First-principles data

With rev-vdW-DF2, we obtain for SnGe3S2Se2 (space group Pm) (-1.6% biaxial strain in the (001) plane) a lattice parameter along the a axis of 4.378 Å, a lattice parameter b of 3.786 Å, a unit-cell edge length c of 11.00 Å, a density ρ of 5.086 g/cm³, an average nearest-neighbor distance of 2.531 Å and a shortest Sn–neighbor distance in the first coordination shell of 2.679 Å.
Calculations on Al1 Ga1 Pd1 Pt1 (space group P4mm) with SevenNet-l3i5 (machine-learned potential) (remark: doubtful: it relaxed to a cell whose proportions differ from the given one's by over 8%) yield a single-crystal elastic constant C44 of 15.35 GPa and a ν_H of 0.455.
Calculations on Co1 Cr4 O8 Zn1 (space group F4̄3m) with r2SCAN (remark: doubtful) yield a directional harmonic mean hole mass ⟨1/m_h*⟩⁻¹ of 3.435 m₀.
With PBE, we obtain for 2H-Si₀.₅Ge₀.₅ a bulk elastic modulus of 75 GPa.
Calculations on Fe3 Li3 O8 Te1 (space group R3̄m) (+1.6% uniaxial strain parallel to [0001]) with r2SCAN+rVV10 yield a max. atomic spin moment m_s of 3.835 μB.
Calculations on fcc Cu with PBE yield a V/N of 12.0 Å^3/atom. Experimentally, it has a volume of 11.50 Å³/atom (diffraction).
Calculations on Ti2MnIr (space group P4/mmm) with PBEsol yield a ⟨v_F⟩ of 3.824 10⁵ m/s.
With MACE-MPA-0 (machine-learned potential), we obtain for Cr2 Hf3 N5 (space group R3̄m) a bulk elastic modulus of 237 GPa.
With GFN1-xTB (tight binding), we obtain for Nb2WMoSe8 (space group Imm2) a V/N of 18.5 Å^3/atom.
Calculations on ordered Cd₀.₅Hg₀.₅S (space group P4̄m2) (at the lattice parameters of CdHgSe₂) with PBEsol (remark: doubtful: the gap is so narrow that the bands may be crossed or inverted) yield a theoretical lowest direct band-gap energy E_dir of 0.030 eV.
With revPBE, we obtain for Fe5 Pt2 Ru1 (space group Cmmm) (+2.25% [100]/[010] shear strain) a DOS near E_F (about ±0.2 eV) of 1.301 states/eV per atom, a spin polarisation of the electronic states near the Fermi level of -14.10 % and a max. atomic spin moment m_s of 2.830 μB.
Calculations on Ag1 Al1 Ni1 Pt1 (space group F4̄3m) with PET-OMat-S (machine-learned potential) yield a lowest optical-branch frequency at the BZ center (negative for an imaginary mode) of 120.9 1/cm.